First-principles data

Ca₂Gd₂O₅ (calcium gadolinium oxide) [Pbam] | r2SCAN meta-GGA | density 5.98 g/cm³ | energy above competing phases 68 meV/atom | cohesive energy 6.36 eV/atom
NiCrRhO4 [Imma] | r2SCAN+U | net moment 0.14 μB/atom
LuSbO₄ [P2₁/c], no spin | r2SCAN meta-GGA | volume 12.1 Å³/atom
TiMoN₂ (titanium molybdenum nitride) [P6₃/mmc], (101̄2) surface | r2SCAN meta-GGA | work function 4.18 eV
intermetallic Ti₂Mn₃Al [P6₃/mmc], (101̄0) surface | r2SCAN meta-GGA | surface energy 2.04 J/m2
intermetallic Ni₉Sn [P4/mmm] | r2SCAN meta-GGA | volume 11.3 Å³/atom
BiFe2AsO6 [Cmc21] | r2SCAN+U | largest atomic moment 3.83 μB | magnetisation 0.00 T | lead of parallel spins over the best other order -173 meV per magnetic atom
Ag₂Nb₂S₅ (silver niobium sulfide) [C2/m] | r2SCAN+rVV10 | net moment 0.00 μB/atom
yttrium fluoride (YF₃) [P2₁/m], no spin | r2SCAN+rVV10 | volume 14.3 Å³/atom; vs experimental value: YF3 (Pnma): volume = 11.96 Å³/atom (diffraction)
PdInF5 [C2/c] | r2SCAN meta-GGA | energy of formation -2.14 eV/atom
NaCl-type lithium bromide | r2SCAN meta-GGA | shear modulus 19 GPa | Young's modulus 46 GPa; vs experimental value: shear modulus = 15.06 GPa (rock salt, 295 K, Hill average of single-crystal elastic constants, ultrasonic pulse), Young's modulus = 37.67 GPa (NaCl structure, polycrystal, 298 K, Voigt-Reuss-Hill average of single-crystal constants, from single-crystal elastic constants)
CoAuO₂ (cobalt gold oxide) [R3̄m], (011̄5) surface, no spin | r2SCAN meta-GGA | surface energy 1.52 J/m2